DFT-LDA predicts that scandium disilicide (ScSi$_{2}$) [I4$_{1}$/amd] has a near-Fermi-level density of states (DOS, window half-width ≈ 0.2 eV) of 0.415 states/eV per atom.
DFT-LDA predicts that AlNiCoSi$_{2}$ [P2/c] has a near-Fermi-level density of states (DOS, window half-width ≈ 0.4 eV) of 0.229 states/eV per atom.
PET-OMat-S (machine-learned potential) predicts that V$_{2}$W$_{5}$ [I4/mmm] has a minimum optical phonon frequency ω$_{min}$ at the Γ point (imaginary modes negative) of 70.39 cm⁻¹.
GGA-PBEsol predicts that PbCu$_{2}$Te$_{3}$ [Imm2] has a volume of 28.9 A^3/atom.
In experiments on unstrained La2Si2O7 (P-1), the volume is 13.17 Å³/atom (diffraction). PET-MAD-S 1.6 (machine-learned potential) gives H-type lanthanum disilicate (uniaxial strain ε = +1.5% along [010]) a volume of 13.3 A^3/atom.
mTASK gives PtW$_{3}$S$_{6}$Se$_{2}$ [C2/m] a near-Fermi-level density of states (DOS, window half-width ≈ 0.4 eV) of 0.333 states/eV per atom.
GGA-PBEsol gives AlNi$_{3}$U$_{2}$ [P6$_{3}$/mmc] (uniaxial strain ε = +0.8% along [11-20]) a cell length a of 5.143 Å, a unit-cell edge length c of 7.610 Å, a mass density of 12.87 g/cm³, an average nearest-neighbor distance of 2.506 Å, a distance from uranium to the closest atom in its first coordination shell of 2.627 Å and a longest center-to-vertex distance in the U coordination polyhedron of 3.219 Å.
HSE predicts that La2InO2 [I4/mmm] (-1.6% biaxial strain in the (001) plane) has a volume of 24.3 A^3/atom.
PET-OMat-S (machine-learned potential) predicts that AcLi$_{3}$Sb$_{2}$ [P-3m1] has a volume of 24.6 A^3/atom.
In the lab, CrTe (phase not stated) shows a saturation moment per atom of 1.15 μB (ferromagnetic state). r²SCAN predicts that chromium monotelluride (CrTe) [I-4m2] (remark: not the ground state) has a magnetic moment of 0.00 μB per atom.
r2SCAN+rVV10 predicts that In$_{2}$Sb$_{4}$N$_{3}$P$_{3}$ [P3m1] (remark: doubtful: it includes the strain energy of another functional's geometry) has a formation energy per atom of 0.31 eV atom⁻¹.
GGA-PBEsol gives cerium nitride (CeN) [Fm-3m] (remark: without LO-TO splitting) a maximum zone-center phonon frequency (no LO-TO splitting) of 315 cm⁻¹.
In experiments on La2NiPtO6 (P21/c), a = 5.574, b = 5.63 Å (X-ray powder Rietveld, on the paper's own axes). r²SCAN gives La2NiPtO6 [P21/c] (spins ferromagnetic) a cell length a of 5.559 Å, a b-axis lattice constant of 5.673 Å, a unit-cell edge length c of 9.645 Å, a mass density of 8.368 g/cm³, an average nearest-neighbor distance of 2.110 Å and a conventional unit cell angle β of 125.0 °.
DFT-LDA predicts that NpAlGa [P63/mmc] has a magnetic moment of 1.07 μB per atom.
LDA (VWN) gives PtPdSi2 [P4/mmm] a near-Fermi-level density of states (DOS, window half-width ≈ 0.2 eV) of 0.362 states/eV per atom and a mean Fermi speed of 8.669 10⁵ m/s.
r²SCAN gives IrNb$_{5}$ [Cmmm] a formation energy per atom of -0.31 eV atom⁻¹.
Measurements on KTaO3 (Pm-3m) find a volume of 12.69 Å³/atom (298 K, diffraction). SevenNet-0+D3(BJ) (machine-learned potential) gives cubic perovskite potassium tantalate (starting from the P4mm structure) a volume of 12.9 A^3/atom.
GGA-PBEsol gives Mg$_{6}$Mo [Fm-3m] a bulk elastic modulus of 52 GPa.
HISS gives rhodium (Rh) (biaxial ε$_{∥}$ = +1%, (110) plane) a near-Fermi-level density of states (DOS, window half-width ≈ 0.2 eV) of 0.741 states/eV per atom, a mean Fermi speed of 8.869 10⁵ m/s, a ΔE vs. the undeformed cell of 4.873 meV per atom and a mean biaxial stress (tension positive) of 5.859 GPa.
r²SCAN gives Ir7Sn [Fm-3m] (+2.4% uniaxial strain along [110]) a mass density of 20.22 g/cm³, an average nearest-neighbor distance of 2.753 Å, a distance from iridium to the closest atom in its first coordination shell of 2.753 Å, a longest center-to-vertex distance in the Ir coordination polyhedron of 2.826 Å and a mean transverse normal strain of -0.625 %.
MACE-MPA-0 (machine-learned potential) predicts that Zn$_{2}$Au$_{2}$Ba$_{3}$P$_{4}$ [P-3m1] has a bulk elastic modulus of 60 GPa.
HSE predicts that Mg3Hg4Se2Te5 [R3m] (+1.6% uniaxial strain along [0001], other dimensions held) has an average nearest-neighbor distance of 2.751 Å, a distance from tellurium to the closest atom in its first coordination shell of 2.789 Å and a longest center-to-vertex distance in the Te coordination polyhedron of 2.862 Å.
r²SCAN predicts that ordered Mo$_{0.5}$W$_{0.5}$Ru$_{3}$Ge$_{4}$ [R3] has a near-Fermi-level density of states (DOS, window half-width ≈ 0.4 eV) of 0.561 states/eV per atom.
rVV10 gives BaSbSe$_{2}$F [P2$_{1}$/c] (remark: without LO-TO splitting) a maximum zone-center phonon frequency (no LO-TO splitting) of 288 cm⁻¹.
MS2 predicts that Ti6GaSi [P-6m2] has an optical reflectance for 589 nm light of 57.39 %, a refractive index at a wavelength of 589 nm of 3.527, an optical constant k at λ = 589 nm of 3.551, a refractive index at a wavelength of 193 nm of 1.919 and an optical constant k at λ = 193 nm of 2.521.
As measured, CsCl (Pm-3m) has a band gap of 8.4 eV (approximate, exciton absorption not clearly separated, optical absorption). GW (G0W0 from PBE) predicts that B1 cesium chloride has a computed E$_{g}$ (direct) of 7.681 eV.
GGA-PBEsol gives Sn6S2PoTe3 [C2/m] an optical reflectance for 589 nm light of 72.61 %, a refractive index at a wavelength of 589 nm of 3.559, an optical constant k at λ = 589 nm of 5.585, a refractive index at a wavelength of 193 nm of 1.260 and an optical constant k at λ = 193 nm of 1.961.
r²SCAN predicts that orthorhombic barium metasilicate (under biaxial strain of -3.6% in the (100) plane, other dimensions fixed) has a m$_{e}$* of 0.43 mₑ.
PBEsol+D3(BJ) gives Ag2CdSiS2Se2 [C2] a directional harmonic mean hole mass ⟨1/m$_{h}$*⟩⁻¹ of 0.996 mₑ.
vdW-DF-cx gives Hf4MoIr3 [I4/mmm] a volume of 17.2 A^3/atom.
Experimentally, Ni3Se4 (C2/m) has a volume of 16.79 Å³/atom (diffraction). GGA-PBEsol predicts that wilkmanite (trinickel tetraselenide) [C2/m] has a volume of 16.0 A^3/atom.
rev-vdW-DF2 predicts that SnSTe [Pmna] (remark: doubtful: a label or description may not fit the structure that was computed) has a near-Fermi-level density of states (DOS, window half-width ≈ 0.4 eV) of 0.274 states/eV per atom and an energy relative to the Aem2 ordering of -16.63 meV per atom.